Simulation summary

Ti2Sn2S5Se3 (space group Pm) by r²SCAN+D3(BJ) → mean atomic volume 22.5 Å³/atom
trigonal GST by LDA (remark: without LO-TO splitting) → highest-frequency Γ mode without LO–TO splitting 172 1/cm [experimental value: Ge2Sb2Te5 (alloy, P-3m1): highest zone-centre phonon 173.4 cm⁻¹ (Raman scattering at 633 nm)]
cubic Rb₃Bi, +0.75% uniaxial deformation along [111] by PBE+D3 → mean atomic volume 46.6 Å³/atom
MgCdZn2O4 (space group Amm2) by vdW-DF-cx (remark: without LO-TO splitting) → highest-frequency Γ mode without LO–TO splitting 580 1/cm
NaBiS2 (space group I41/amd) by LDA (VWN) → computed lowest direct bandgap 0.945 eV [experimental value: NaBiS2 (alloy, Fm-3m): band gap 1.4 eV (nanostructure, optical absorption)]
InGa2Al2As5 (space group Imm2) by LDA (remark: doubtful: the gap is so narrow that the bands may be inverted) → mh* (harmonic average over directions) 0.326 m₀
CaF2-type chromium dioxide by PBEsol → mean atomic volume 8.4 Å³/atom [experimental value: CrO2 (P42/mnm): volume 9.50 Å³/atom (diffraction)]
cubic ordered AlSb₀.₂₅As₀.₇₅ (space group P4̄3m, cubic) by PBEsol0 → computed lowest direct bandgap 2.016 eV